Calculated properties

Compound & Symmetry & Case & experiment & Method & Remark & Result \\
\hline
ZrCuGa & P-6m2 & neutral Zr vacancy (site 1 of 2), 36-atom cell, from the pure elements & - & HSE06 & doubtful: it includes the strain energy of another functional's geometry & defect formation enthalpy ΔHf 3.9 eV \\
tetragonal CuHf2Bi3 & P-4m2 & neutral Hf self-interstitial (Hf_i), 24-atom cell, from the pure elements & - & r²SCAN & - & defect formation enthalpy ΔHf 1.4 eV \\
cubic Te & Pm-3m & (001) slab, 16.2 Å film & Te (P3121): work function = 4.8 eV (photoelectric) & mBEEF & - & work function Φ 4.9 eV \\
InS & - & Sn at the In position (SnIn) in a sheet, 1 in 18 & - & r2SCAN+D3(BJ)-ATM & doubtful: it includes the strain energy of another functional's geometry & energy of substitution 1.7 eV \\
SC16 GaAs & Pa-3 & C substituting for As, 12.5% C & - & HSE06 & - & calculated energy separation between the highest filled and lowest empty states 0.000 eV \\
tetragonal SnGeSi4 & I-4m2 & (100) slab, 8.0 Å film, hydrogen-capped & - & optPBE-vdW & - & CBM depth below vacuum 3.7 eV \\
cubic V4PS8 & F-43m & neutral vanadium on the S site (4-fold site), 26-atom cell & - & LDA & - & density of states within about 0.4 eV of the Fermi energy 0.638 states/eV per atom; M_tot per cell 0.000 μ_B; max. atomic spin moment ms 0.000 μ_B \\
tetragonal HfNi4Al3 & P4/mmm & - & - & MS0 & - & density of states within about 0.4 eV of the Fermi energy 0.512 states/eV per atom \\
HfMnPd6 & P4/mmm & Pt substituting for Pd (next to 4 Hf and 8 Pd), 1 in 24 & - & r²SCAN & - & energy of substitution -0.4 eV \\
cubic Ti3Cu3O & Fd-3m & - & - & LDA & doubtful: it includes the strain energy of another functional's geometry & ΔEf -1.0 eV/atom \\
Y2Cr3FeCo2C2 & Fmmm & - & - & PBEsol & not the ground state & average volume per atom 12 Å³/atom \\
orthorhombic ordered Mg0.5Zn0.5O & C222 & - & Mg0.5Zn0.5O (alloy, P63mc): band gap = 4.5 eV (film) & DD-r2SCANH & - & calculated largest energy gap near the Fermi level 5.164 eV; calculated energy separation between the highest filled and lowest empty states 5.164 eV \\
Rb2Cu2ZrS4 & C2/m & (010) surface, 3.8 Å film & - & r²SCAN & - & surface energy σ 0.3 J/m² \\
rhombohedral Sc4Pd2NiZn & R-3m & - & - & HSE06 & - & calculated band gap Eg 0.0 eV \\
tetragonal RuPt5Pd4 & P4/mmm & (110) slab, 7.7 Å film & - & HSE06 & - & calculated band gap Eg 0.0 eV \\
tetragonal BaCaPb & P4/nmm & (001) slab, 8.4 Å film & - & HSE06 & - & calculated Eg^dir 0.594 eV \\
hexagonal MnNi6Sb & P-6m2 & Mg at the Mn position (MgMn), 25% Mg & - & N12 & not the ground state & density of states within about 0.4 eV of the Fermi energy 1.085 states/eV per atom; DOS spin polarization near EF 4.39 %; M_tot per cell 13.13 μ_B; max. atomic spin moment ms 3.288 μ_B \\
RhZn2Ga & P63/mmc & (0001) surface, 11.9 Å film & - & HSE06 & doubtful: it includes the strain energy of another functional's geometry & surface energy σ 1.1 J/m² \\
anatase TiO2 & - & (110) slab, 6.7 Å film & TiO2 (anatase, I41/amd): mean surface energy = 0.74 J/m² (anhydrous surface) & PBEsol & - & surface energy σ 1.4 J/m² \\
Ca4AuSnN2 & Amm2 & (010) surface, 7.0 Å film & - & r2SCAN+SOC & - & work function Φ 2.9 eV \\
CaMgP2Se6 & R3 & sheet, 1 layer & - & r2SCAN+rVV10 & - & CBM depth below vacuum 4.0 eV \\
monoclinic SrMoF6 & C2 & - & - & vdW-DF2 & - & net magnetization 0.2 μB per atom \\
trigonal Hf3Rh2NiGa3 & P31m & neutral Ga on the Hf site (GaHf), 27-atom cell, from the pure elements & - & PET-MAD-S 1.6 (machine-learned potential) & - & defect formation enthalpy ΔHf 1.5 eV \\
orthorhombic ZrPd2Cu & Pmmn & - & - & PBEsol & - & average volume per atom 15 Å³/atom \\
GdAu2In & Fm-3m & (110) surface, 4.9 Å film & - & SevenNet-l3i5 (machine-learned potential) & - & surface energy σ 0.6 J/m² \\
Ru4Al3B2 & P4/mmm & neutral Al vacancy (next to 2 Al, 4 B and 8 Ru), 36-atom cell & - & r²SCAN & - & average outward breathing displacement of the defect's nearest neighbours -0.036 angstrom; max. displacement of host atoms 0.098 angstrom \\
tetragonal Ni2AuIn2 & P4/mbm & (100) slab, 13.7 Å film & - & HSE06 & doubtful: it includes the strain energy of another functional's geometry & surface energy σ 1.4 J/m² \\
monoclinic TaNb2W8 & C2/m & (001) slab, 20.6 Å film & - & vdW-DF-cx & doubtful: it includes the strain energy of another functional's geometry & surface energy σ 4.1 J/m² \\
orthorhombic WSnS4 & Pmmn & 2D slab, 3 layers & - & HSE06 & - & calculated band gap Eg 0.0 eV \\
Mn2Fe9Co5 & P4/mmm & neutral Co vacancy (site 3 of 3), 32-atom cell, from the pure elements & - & PBEsol & - & defect formation enthalpy ΔHf 2.1 eV \\
cubic MgFe2 & Fd-3m & neutral missing Fe atom (VFe), 24-atom cell & - & r²SCAN & - & density of states within about 0.4 eV of the Fermi energy 0.747 states/eV per atom; DOS spin polarization near EF -52.68 %; max. atomic spin moment ms 2.853 μ_B \\
rhombohedral V2Mn3CoSi2 & R3m & - & - & PET-OMat-S (machine-learned potential) & - & c44 128.0 GPa; Poisson's ratio (Hill) 0.258; longitudinal acoustic velocity (polycrystalline average) 7.566 km/s; polycrystalline shear wave velocity 4.321 km/s; Debye temperature derived from elastic moduli 638.2 K \\